DFT results

r2SCAN meta-GGA run on tetragonal lanthanum osmium silicide LaOs₂Si₂ (space group I4/mmm, #139) finished: volume = 18 Å³/atom
r2SCAN+rVV10 run on trigonal La₄Te₂I₃ (space group P3̄m1, #164) finished: volume = 37 Å³/atom
r2SCAN meta-GGA run on spinel V₂CdO₄ finished: volume = 12 Å³/atom [experiment: volume = 11.74 Å³/atom (diffraction)]
r2SCAN meta-GGA run on tetragonal intermetallic TiBi₂ (space group I4/mcm, #140) finished: volume = 24 Å³/atom
r2SCAN+rVV10 run on MgAsS3 (space group C2/m) finished: volume = 22 Å³/atom
r2SCAN+rVV10 run on hexagonal Co₂AsTe₂ (space group P6₃/mmc, #194) finished: volume = 19 Å³/atom
r2SCAN meta-GGA run on monoclinic thulium silver molybdenum oxide TmAgMo₂O₈ (space group P2/c, #13) finished: volume = 12 Å³/atom